First-principles data

lutetium tantalate (LuTaO4) (space group P21)
functional: PBE
lowest optical phonon at the zone centre (negative if imaginary): 107.9 cm⁻¹

enargite-type copper thiophosphate
functional: LAK
remark: doubtful
mean electron effective mass: 0.70 m_e

SnWO5 (space group Pm), at 16 GPa
functional: MACE-MPA-0 (machine-learned potential)
volume: 12.5 Å³/atom

SnSrO2 (space group P4mm)
functional: PBEsol+D3(BJ)
remark: doubtful: it relaxed to a cell whose proportions differ from the given one's by over 8%
formation energy: -2.19 eV/atom

zinc-blende indium(III) antimonide (space group F-43m)
functional: LDA
Vickers hardness (empirical estimate): 3.435 GPa
longitudinal speed of sound in a polycrystal: 3.632 km/s
transverse speed of sound in a polycrystal: 1.977 km/s
elastic Debye temperature: 203.2 K
experimental value: microindentation hardness = 225 kgf/mm², longitudinal speed of sound = 3.4 km/s, transverse speed of sound = 1.91 km/s (293 K), Debye temperature = 202 K

gallium(II) selenide (GaSe), free-standing 2D crystal
functional: PBEsol
ionization energy: 5.85 eV

SiGe (space group R-3m), +1.5% uniaxial strain along [0001], other dimensions held
functional: GFN1-xTB (tight binding)
remark: doubtful: the gap is so narrow that the bands may be crossed or inverted
calculated band gap: 0.06 eV
experimental value: Si0.5Ge0.5 (alloy, amorphous): optical gap = 1.43 eV (film, hydrogenated a-Si,Ge:H, about 50 at.% Ge, magnetron sputtered, Tauc plot)

rhombohedral antimony(III) selenide
functional: PBE+D3(BJ)
lattice constant a: 4.026 Å
lattice constant c: 28.12 Å
density: 6.065 g/cm³
mean distance to the nearest neighbour: 2.836 Å
experimental value: Sb2Se3 (Pnma): density = 5.81 g/cm³ (300 K); Sb2Se3 (R-3m): a = 4.02 Å (film, 15 nm, RHEED)